When EuLaAsSe (space group P4/mmm) is calculated with the Hubbard-I limit (on PBEsol, with multiplets scaled to measurement), the f-ion valence in the Hubbard-I approximation is 2.
We ran the Hubbard-I limit (on PBEsol, with multiplets scaled to measurement) on Cd2EuAs2 (space group P-3m1) and found that its f-ion valence in the Hubbard-I approximation is 2.
We ran the Hubbard-I limit (on PBEsol, with multiplets scaled to measurement) on RhEuSr3O6 (space group R-3c) and found that its f-ion valence in the Hubbard-I approximation is 3 and its valence-band-to-f charge-transfer energy in the Hubbard-I approximation is 1.9 eV.
We ran the Hubbard-I limit (on PBEsol, with multiplets scaled as the lanthanides' are) on FePuC2 (space group Amm2) and found that its f-ion valence in the Hubbard-I approximation is 3 and its valence-band-to-f charge-transfer energy in the Hubbard-I approximation is 2.9 eV.
When CeLi2P2 (space group P-3m1) is calculated with the Hubbard-I limit (on PBEsol, with multiplets scaled to measurement), the f-ion valence in the Hubbard-I approximation is 3 and the valence-band-to-f charge-transfer energy in the Hubbard-I approximation is 5.1 eV.
When NpAl2 (space group Fd-3m) is calculated with the Hubbard-I limit (on PBEsol, with multiplets scaled as the lanthanides' are), the f-ion valence in the Hubbard-I approximation is 3 and the valence-band-to-f charge-transfer energy in the Hubbard-I approximation is 3.3 eV.